TiVO4 (titanium vanadium oxide) in I-4m2, shear strain of +4.5% between the [110] and [001] directions / DFT (r2SCAN) / net spin moment 0.2 μB/atom
InGa2Al2As5 (indium gallium aluminum arsenide) in I-4m2 / HSE06+D3(BJ) / calculated lowest direct bandgap 1.495 eV
NiPb3P4 (nickel lead phosphide) in I-42m, (100) in-plane biaxial strain of +1% / MACE-MPA-0 (machine-learned potential) / strain energy Es 0.293 meV per atom / average in-plane normal stress (+ tensile, − compressive) 0.179 GPa
Al6P5As in P-4m2 / DFT-LDA / hole effective mass mh* harmonically averaged over directions 0.335 mₑ
WSnSe4 (tungsten tin selenide) in P-6m2, (0001) in-plane biaxial strain of -2.4% / rev-vdW-DF2 / strain perpendicular to the (0001) plane 3.742 %
AlBP2 in Pmm2 / vdW-DF2 / calculated lowest direct bandgap 0.820 eV
orthorhombic LaInO3 in Pnma, -1% biaxial strain in the (001) plane / DFT (r2SCAN) / calculated lowest direct bandgap 3.357 eV
intermetallic MnCo in Pm-3m / optB86b-vdW / Debye characteristic temperature from elastic data 531.4 K
ZnAl2P2I2 in C2 / DFT (PBE) / conduction-band effective mass 0.46 mₑ
CuInPCl in P-6m2 / SevenNet-0 (machine-learned potential) (remark: without LO-TO splitting) / highest-frequency Γ mode without LO–TO splitting 247 cm^-1
GaS, sheet, +4.8% biaxial strain in its plane / DFT (r2SCAN) / frequency of the lowest Γ-point optical mode (negative values denote imaginary frequencies) 71.83 cm^-1
Hf3TiO8 (hafnium titanium oxide) in P2/m, P = 1.5 GPa / r²SCANh / calculated Eg 3.6 eV
FeTeO4 in Cmmm / DFT (PBEsol) (remark: not the ground state) / net spin moment 0.7 μB/atom
CaZn3O4 (calcium zinc oxide) in Amm2, +2% equibiaxial strain in (010), other strain components zero / DFT (r2SCAN) / conduction-band effective mass 0.25 mₑ
AuPdAl4 in Cccm / PET-OMat-S (machine-learned potential) / volume per atom 17 Å3/atom
Cd2Zn3S3Se2 in R3m / Stillinger-Weber (force field) / isotropic shear modulus μ (Hill approximation) 35.49 GPa / Hill-averaged Young's modulus 91.30 GPa / elastic stiffness c11 122.2 GPa / elastic stiffness c12 46.42 GPa / elastic stiffness c13 44.46 GPa / elastic stiffness c33 125.8 GPa
SnSi4C5 in R3m, (0001) in-plane biaxial strain of +3% / DFT (PBE) / strain energy Es 29.18 meV per atom / average in-plane normal stress (+ tensile, − compressive) 12.75 GPa
GaN (gallium nitride), +2.4% equibiaxial strain in (11-20), other strain components zero / DFT (PBEsol) / average distance from each atom to its closest neighbor 1.971 angstrom / distance from nitrogen to the closest atom in its first coordination shell 1.971 angstrom / longest center-to-vertex distance in the N coordination polyhedron 1.992 angstrom
LaBiAl2O6 (lanthanum bismuth aluminum oxide) in P4/nbm / DFT (PBEsol) / conduction-band effective mass 0.58 mₑ
MgZnO2 (magnesium zinc oxide) in R-3m / DFT (r2SCAN) / structural energy difference relative to the P4mm form -0.29 meV per atom
W2MoO9 (tungsten molybdenum oxide) in P-3m1, uniaxial strain ε = -0.8% along [0001] / DFT (PBEsol) / calculated Eg 0.3 eV
hexagonal BaCoO3 / PET-OMat-S (machine-learned potential) / volume per atom 14 Å3/atom; vs lab value: BaCoO3 (P-6m2): volume 13.11 Å³/atom (diffraction)
Cu2AuAl in F-43m / DFT (PBE) / E_f -0.2 eV atom⁻¹
scheelite-type SrMoO4 in I41/a, +1% uniaxial strain along [001] / DFT (PBE) / lattice parameter a 5.456 angstrom / cell parameter along the c axis 12.32 angstrom / ρ 4.486 g/cm3 / average distance from each atom to its closest neighbor 1.928 angstrom / distance from molybdenum to the closest atom in its first coordination shell 1.786 angstrom / longest center-to-vertex distance in the Mo coordination polyhedron 1.786 angstrom; vs lab value: unstrained SrMoO4 (scheelite type, I41/a): a = 5.38, c = 11.97 Å; unstrained SrMoO4 (scheelite, I41/a): density 4.662 g/cm³